According to DFT (r2SCAN), magnesium metasilicate post-perovskite (Cmcm) (uniaxially strained by +2% along [010]) has a maximum first-shell bond length around silicon of 1.810 Å and an average strain perpendicular to the loading direction of -0.217 %.

At the hybrid DFT (HSE06) level, rhombohedral molybdenum hafnium sulfide (MoHf2S6) (R-3) shows a density of electronic states g(E) within roughly 0.2 eV on either side of the Fermi level of 0.268 states/eV per atom, a spin polarization near E_F of 99.91 % and a largest local spin magnetic moment μ_spin of 1.646 μB.

According to vdW-DF-cx, trigonal Hf2TaSe4Te2 (P3m1) (remark: doubtful: it includes the strain energy of another functional's geometry) has a formation enthalpy of -0.99 eV atom⁻¹.

At the DFT (PBEsol) level, trigonal B3As2Bi (P3m1) (cell parameters taken from B3As2Sb) shows a mean distance to the closest neighbouring atom of 2.071 Å and an average Bi-site bond length (4 nearest neighbors) of 2.242 Å.

According to hybrid DFT (HSE06), tetragonal Ca-Ir-Sn compound CaIrSn (P4/nmm) (+1.5% (001) biaxial strain) has a density of electronic states g(E) within roughly 0.2 eV on either side of the Fermi level of 0.371 states/eV per atom, an elastic strain energy of 5.788 meV atom⁻¹ and a mean in-plane normal stress in the tension-positive convention of 2.601 GPa.

At the revM11 level, trigonal ordered Mg0.25Zn0.75Te (P3m1) shows a computed bandgap of 6.48 eV. Experimentally, Mg0.25Zn0.75Te (alloy, F-43m) has a band gap of 2.4 eV (UV-vis-NIR transmittance).

According to DFT (r2SCAN), CsK2Br3 (Immm) (at 6 GPa) has a lowest optical phonon frequency at Γ (imaginary shown as negative) of 21.70 cm⁻¹, an average high-frequency dielectric constant of 2.794 and a direction-averaged n(0) of 1.671.

According to DFT (r2SCAN), orthorhombic NiPd5GeSi2 (Amm2) has a volume of 14.0 Å^3/atom.

According to DFT-LDA, HgTa2O6 (Imm2) has a volume of 12.7 Å^3/atom.

At the DFT (r2SCAN) level, orthorhombic calcium indium chloride (CaInCl3) (Cmcm) shows a volume of 28.6 Å^3/atom.

At the r2SCAN+rVV10 level, TiVS2Te2 (P-6m2) shows a volume of 22.4 Å^3/atom.

According to hybrid DFT (HSE06), orthorhombic Ti2Cr2CN (Imma) has a density of electronic states g(E) within roughly 0.4 eV on either side of the Fermi level of 0.333 states/eV per atom, a polycrystalline shear modulus in the Voigt-Reuss-Hill approximation of 180.9 GPa, an E_VRH of 446.3 GPa, a frequency of the highest optical mode at Γ in the computed cell of 680.3 cm⁻¹, an E_mix (ref. TiCrN and TiCrC, both P4/nmm) of -5.036 meV atom⁻¹ and a Poisson's ratio from the Hill-averaged bulk and shear moduli of 0.234.

At the DFT (PBEsol) level, tetragonal Ag2HgSiS4 (I-42m) shows a C13 of 60.60 GPa, a C33 of 85.29 GPa, a C44 of 22.94 GPa, a Poisson's ratio from the Hill-averaged bulk and shear moduli of 0.379, a speed of sound (longitudinal, polycrystalline) of 4.105 km/s and a shear sound speed (polycrystalline) of 1.813 km/s.

According to PET-MAD-S 1.6 (machine-learned potential), monoclinic sodium silver gold fluoride (Na3AgAu2F6) (C2/m) has a formation enthalpy of -1.98 eV atom⁻¹.

At the DFT (PBEsol) level, hexagonal palladium silver nitride (PdAgN2) (P63/mmc) shows a lowest optical phonon frequency at Γ (imaginary shown as negative) of 39.53 cm⁻¹.

At the evGW0@r2SCAN level, monoclinic CdGeBr4 (C2/m) shows a computed bandgap of 3.94 eV.

At the DFT-LDA level, rhombohedral MnF3 (manganese(III) fluoride) (R-3c) (cell parameters taken from CoF3) shows a largest local spin magnetic moment μ_spin of 3.869 μB. As measured, unstrained MnF3 (monoclinic, C2/c) has an ordered moment of 4 μB (for Mn, 4.2 K).

At the DFT (r2SCAN) level, trigonal InGaNAs (P3m1) shows a formation enthalpy of -0.11 eV atom⁻¹.

At the DFT (r2SCAN) level, BaBe2P2 (P-3m1) shows a conduction-band effective mass of 0.36 m_e.

At the DFT (r2SCAN) level, rhombohedral Ta-Nb compound Ta6Nb (R-3) shows a volume of 18.0 Å^3/atom.

According to optB88-vdW, hexagonal Cd-Al compound Cd2Al (P-62m) has a volume of 22.4 Å^3/atom.

At the mBEEF level, cubic Sr-Ag compound SrAg5 (F-43m) shows a density of electronic states g(E) within roughly 0.2 eV on either side of the Fermi level of 0.426 states/eV per atom.

At the AM05 level, rhombohedral SrCaNI (R-3m) shows a volume of 24.4 Å^3/atom.

According to PET-MAD-S 1.6 (machine-learned potential), Ta2O5 (Pmmn) (-2% uniaxial strain along [001]) has an elastic strain energy of 8.759 meV atom⁻¹ and an applied uniaxial stress (σ > 0 for tension) of -12.18 GPa.